DFT results

At the PBE+D3 level, NaYbS2 (R-3m) shows a spin moment of Yb of 0.52 μB. At the r2SCAN+D3 level, double perovskite Sr$_{2}$YbNbO$_{6}$ shows a spin moment of Yb of 0.94 μB. According to MS2, KYbSiS4 (P21) has a spin moment of Yb of 0.75 μB. At the optB86b-vdW level, Yb2CdS4 (Fd-3m) shows a spin moment of Yb of 0.45 μB. According to r2SCAN+D4, YbVO4 (I41/amd) has a spin moment of Yb of 0.96 μB. At the vdW-DF2 level, YbAs (Fm-3m) shows a spin moment of Yb of 0.00 μB. Measurements on it find an ordered moment of 0.85 μB (for Yb). At the HSE06 hybrid DFT level, LiYbW$_{2}$O$_{8}$ (No. 13) shows a spin moment of Yb of 0.98 μB. According to SCAN, pyrochlore Yb$_{2}$Ti$_{2}$O$_{7}$ has a spin moment of Yb of 0.89 μB. In experiments on it, the ordered moment is 0.95 μB (for Yb, at 0.06 K, by neutron diffraction, on a powder). At the PBE0 level, Ba$_{2}$YbTaO$_{6}$ (No. 225) shows a spin moment of Yb of 0.98 μB. At the revTPSS level, YbAgGe (No. 189) shows a spin moment of Yb of 0.00 μB. In experiments on it, the ordered moment is 1.62 μB (for Yb, neutron diffraction). At the SCAN level, YbPO4 (I41/amd) shows a spin moment of Yb of 0.96 μB. According to optB88-vdW, YbP (No. 225) has a spin moment of Yb of 0.00 μB. Measurements on YbP (Fm-3m) find an ordered moment of 0.79 μB (for Yb). According to revPBE, orthoferrite YbFeO$_{3}$ (No. 62) has a spin moment of Yb of 0.53 μB and a spin moment of Fe of 2.79 μB. At the r2SCAN+D3 level, NaYbP$_{2}$S$_{6}$ (No. 2) shows a spin moment of Yb of 0.69 μB.